DFT (r2SCAN) gives KZr4Se8 [R-3m, rhombohedral] a bulk modulus of 21 GPa. hybrid DFT (HSE06) predicts that CdSiP2 [I-42d, tetragonal] (temperature: 300) has a HSE06 lattice thermal conductivity κ_lat in the c direction at room temperature from the phonon Boltzmann equation of 12.78 W/m·K. In experiments on it, the thermal conductivity is 13.6 W/(m K) (295 K). DFT (r2SCAN) predicts that Ba2MgCd6 [P-3m1, trigonal] has a G-modulus of 10 GPa and an elastic modulus (E) of 28 GPa. MPB, on r2SCAN+rVV10 with the gap of HSE06 gives LiTlSe [P4/nmm, tetragonal] a minimum center-to-center spacing of two waveguides at a wavelength of 1550 nm of 1265 nm. DFT (PBEsol) gives BaHgSn [P63/mmc, hexagonal] a G-modulus of 23 GPa and an elastic modulus (E) of 57 GPa. DFT (r2SCAN) predicts that LiScO2 [I41/amd, tetragonal] has a κ_ph,a (300 K, r2SCAN BTE) of 5.81 W/m·K, a phonon thermal conductivity along b at room temperature from r²SCAN Boltzmann transport calculations of 5.81 W/m·K, a lattice thermal conductivity along the c axis at room temperature (BTE, r2SCAN) of 5.25 W/m·K, a Λ_50 at room temperature (phonon BTE, r2SCAN) of 32.7 nm, a direction-averaged phonon thermal conductivity of the isotopically pure crystal at room temperature from the Boltzmann transport equation with r2SCAN of 5.65 W/m·K and a Γ_4ph/Γ_total of heat-carrying phonons at room temperature (r2SCAN, BTE) of 31.0 %. DFT (r2SCAN) predicts that Gd3GaO [Pm-3m] has a density of 8.61 g/cm³, a ΔE vs. competing phases of 55 meV/atom, a cohesion energy of 5.03 eV/atom and a D(E_F) of 0.41 per eV per atom. r2SCAN+rVV10 gives Cu6As4S9 [P1, triclinic] a G-modulus of 30 GPa and an elastic modulus (E) of 79 GPa. DFT (r2SCAN) predicts that La2Fe2Te5 [Cmc21, orthorhombic] has an E_f of -1.04 eV/atom. DFT (r2SCAN) gives InV2O5 [C2/c, monoclinic] (temperature: 300, grain: 50) a Γ_4ph/Γ_total of heat-carrying phonons at room temperature (r2SCAN, BTE) of 4.0 %, a Λ_50 at room temperature (phonon BTE, r2SCAN) of 37.9 nm and a r2SCAN lattice thermal conductivity for 50 nm grains normalized to the bulk value at room temperature of 60 %. r2SCAN+rVV10, with independent particles predicts that Zr3Zn3O [Fd-3m, cubic] has a k (film, λ = 193 nm) of 2.52 and a film refractive index at 193 nm of 1.39. DFT (r2SCAN) predicts that the (110) surface of γ-TiCu [P4/nmm] has an E_vac − E_F of 4.46 eV. r2SCAN+rVV10 gives HoSnBi [Cmcm] a bulk modulus of 65 GPa. isotropic Eliashberg theory in r2SCAN predicts that Hf3ZrO [Cm] has an isotropic Migdal–Eliashberg critical temperature of 0.6 K. DFT (r2SCAN) predicts that Zr4GaGe7 [I-4m2, tetragonal] has a density of 7.20 g/cm³, a ΔE vs. competing phases of -6 meV/atom, a cohesion energy of 5.03 eV/atom and a D(E_F) of 0.23 per eV per atom. hybrid DFT (HSE06) gives YMoN2 [P-1, triclinic] a calculated smallest direct gap of 1.09 eV. r2SCAN+rVV10 predicts that NaAuP [Cmce, orthorhombic] has a density of 6.53 g/cm³, a ΔE vs. competing phases of 32 meV/atom and a cohesion energy of 3.22 eV/atom. DFT (r2SCAN) gives koechlinite (Bi2MoO6) a r2SCAN high-frequency relative permittivity of 6.02. DFT (r2SCAN) predicts that SmRuGe [P4/nmm] has a density of 8.69 g/cm³, a ΔE vs. competing phases of 33 meV/atom and a D(E_F) of 0.71 per eV per atom. DFT (r2SCAN) predicts that TlCuZrSe3 [Cmcm] has a mean atomic volume of 24.1 Å^3/atom. evGW0 predicts that ZrNF [P21/c, monoclinic] has a calculated E_gap of 3.68 eV. DFT (r2SCAN) gives K2Au7Cd12 [P-6, hexagonal] a mean atomic volume of 22.7 Å^3/atom. DFT (r2SCAN) gives CdInCrS4 [Imma, orthorhombic] a maximum local magnetic moment of 2.79 μ_B, a spontaneous magnetization of 0.00 T and an energy gain of the FM state over the most stable alternative spin configuration of -9 meV per magnetic atom. r2SCAN+U gives Dy2MnTcO6 [P21/c, monoclinic] a mean atomic volume of 11.9 Å^3/atom.